{"formula": "FeMoPt2", "sg": "P4/mmm, No. 123", "xc": "r²SCAN", "C13 [GPa]": 169.6, "C33 [GPa]": 387.2, "C44 [GPa]": 134.5, "maximum zone-centre vibrational frequency of the computational cell [cm^-1]": 252.5, "largest single-site spin moment (m_max) [μ_B]": 3.291, "orbital magnetic moment of the most magnetic element [μ_B]": 0.059}
{"formula": "CeCuSi", "sg": "P6_3/mmc, No. 194", "xc": "GGA-PBEsol", "C13 [GPa]": 73.72, "C33 [GPa]": 107.9, "C44 [GPa]": 59.45, "largest single-site spin moment (m_max) [μ_B]": 0.598, "Poisson's ratio ν_H in the Hill approximation": 0.269, "longitudinal sound speed in the polycrystalline material [km/s]": 4.961, "measured": "ordered moment 1.25 μB (polycrystal, for Ce, 2.5 K, neutron powder diffraction)"}
{"formula": "ordered Mo0.5W0.5FePt2", "sg": "P4/mmm, No. 123", "case": "periodic 1/1 multilayer", "xc": "DFT-LDA", "C13 [GPa]": 199.4, "C33 [GPa]": 435.9, "C44 [GPa]": 170.2, "largest single-site spin moment (m_max) [μ_B]": 2.790, "orbital magnetic moment of the most magnetic element [μ_B]": 0.066, "Poisson's ratio ν_H in the Hill approximation": 0.276}
{"formula": "BaCo3Pb2", "sg": "P6/mmm, No. 191", "xc": "HISS", "remark": "doubtful: the cell isn't fully relaxed", "C13 [GPa]": 37.85, "C33 [GPa]": 99.95, "C44 [GPa]": 18.56, "maximum zone-centre vibrational frequency of the computational cell [cm^-1]": 171.6, "largest single-site spin moment (m_max) [μ_B]": 2.074, "Poisson's ratio ν_H in the Hill approximation": 0.437}